First-principles data

At the r2SCAN level, AgGaHg2Te4 in I-42m, no. 121 (remark: without LO-TO splitting) shows a maximum zone-center phonon frequency (no LO-TO splitting) of 192 1/cm. At the r2SCAN level, NiW in Cmcm, no. 63 (remark: without LO-TO splitting) shows a maximum zone-center phonon frequency (no LO-TO splitting) of 317 1/cm. At the PBEsol level, MoO6TaV2 in R3, no. 146 (remark: doubtful: it relaxed to a cell whose proportions differ from the given one's by over 8%; without LO-TO splitting) shows a maximum zone-center phonon frequency (no LO-TO splitting) of 662 1/cm. According to PBEsol, Mo2N4TaW in Pmm2, no. 25 (remark: without LO-TO splitting) has a maximum zone-center phonon frequency (no LO-TO splitting) of 594 1/cm. According to r2SCAN, GaTaV in Imma, no. 74 (+1% biaxial strain parallel to (100), zero out-of-plane strain) (remark: without LO-TO splitting) has a maximum zone-center phonon frequency (no LO-TO splitting) of 391 1/cm. At the WC level, WGe in P4/nmm (remark: without LO-TO splitting) shows a maximum zone-center phonon frequency (no LO-TO splitting) of 221 1/cm. According to PBEsol, Y2Te3 in R-3c (remark: without LO-TO splitting) has a maximum zone-center phonon frequency (no LO-TO splitting) of 185 1/cm. According to MACE-MPA-0 (machine-learned potential), HfSnZr in P4/nmm, no. 129 (remark: without LO-TO splitting) has a maximum zone-center phonon frequency (no LO-TO splitting) of 168 1/cm. At the MEAM (force field) level, Ni3Pt in R-3m, no. 166 (+1.5% shear, axes [1-100] and [0001]) (remark: without LO-TO splitting) shows a maximum zone-center phonon frequency (no LO-TO splitting) of 284 1/cm. According to HISS, NbRh in P4/mmm (+3.6% shear strain between [100] and [001]) (remark: without LO-TO splitting) has a maximum zone-center phonon frequency (no LO-TO splitting) of 234 1/cm. According to r2SCAN, Ba3O7Sc2 in I4/mmm, no. 139 (remark: without LO-TO splitting) has a maximum zone-center phonon frequency (no LO-TO splitting) of 513 1/cm. According to r2SCAN, MgCd3Hg2S6 in P3m1 (+0.8% uniaxial strain along [11-20]) (remark: without LO-TO splitting) has a maximum zone-center phonon frequency (no LO-TO splitting) of 364 1/cm. According to PBEsol, C2InNb4S in P-6m2, no. 187 (remark: without LO-TO splitting) has a maximum zone-center phonon frequency (no LO-TO splitting) of 658 1/cm. According to PBEsol, RbK2LaCl6 in R3 (+1.5% uniaxial strain along [0001]) (remark: without LO-TO splitting) has a maximum zone-center phonon frequency (no LO-TO splitting) of 242 1/cm. According to r2SCAN+D4, LiSr2AgO4 in P4/mmm (remark: without LO-TO splitting) has a maximum zone-center phonon frequency (no LO-TO splitting) of 589 1/cm. At the LDA level, N2OZr2 in I4/mmm, no. 139 (remark: without LO-TO splitting) shows a maximum zone-center phonon frequency (no LO-TO splitting) of 774 1/cm. At the PBEsol level, CuO4P in I-4, no. 82 (remark: without LO-TO splitting) shows a maximum zone-center phonon frequency (no LO-TO splitting) of 955 1/cm. At the vdW-DF-cx level, CuIrMg4 in I422, no. 97 (external pressure of 7.5 GPa) (remark: without LO-TO splitting) shows a maximum zone-center phonon frequency (no LO-TO splitting) of 361 1/cm. At the r2SCAN level, AgPd2Zn in Fm-3m, no. 225 (remark: without LO-TO splitting) shows a maximum zone-center phonon frequency (no LO-TO splitting) of 196 1/cm. At the PBEsol level, BaCu3O4 in Cmmm, no. 65 (+3% biaxial strain parallel to (010), zero out-of-plane strain) (remark: without LO-TO splitting) shows a maximum zone-center phonon frequency (no LO-TO splitting) of 510 1/cm. At the r2SCAN level, C3Lu2N6 in C2/m, no. 12 (remark: without LO-TO splitting) shows a maximum zone-center phonon frequency (no LO-TO splitting) of 2113 1/cm. As measured, C3Lu2N6 (R-3c) has a highest zone-centre phonon of 2080 cm⁻¹ (infrared). At the MACE-MPA-0 (machine-learned potential) level, AgAuInPd in I-4m2, no. 119 (remark: without LO-TO splitting) shows a maximum zone-center phonon frequency (no LO-TO splitting) of 142 1/cm. At the PET-MAD-S 1.6 (machine-learned potential) level, NiSn in P63/mmc (+1.5% uniaxial strain along [0001], other dimensions held) (remark: without LO-TO splitting) shows a maximum zone-center phonon frequency (no LO-TO splitting) of 243 1/cm. At the PBEsol level, AsCeNi in P63/mmc, no. 194 (remark: without LO-TO splitting) shows a maximum zone-center phonon frequency (no LO-TO splitting) of 273 1/cm.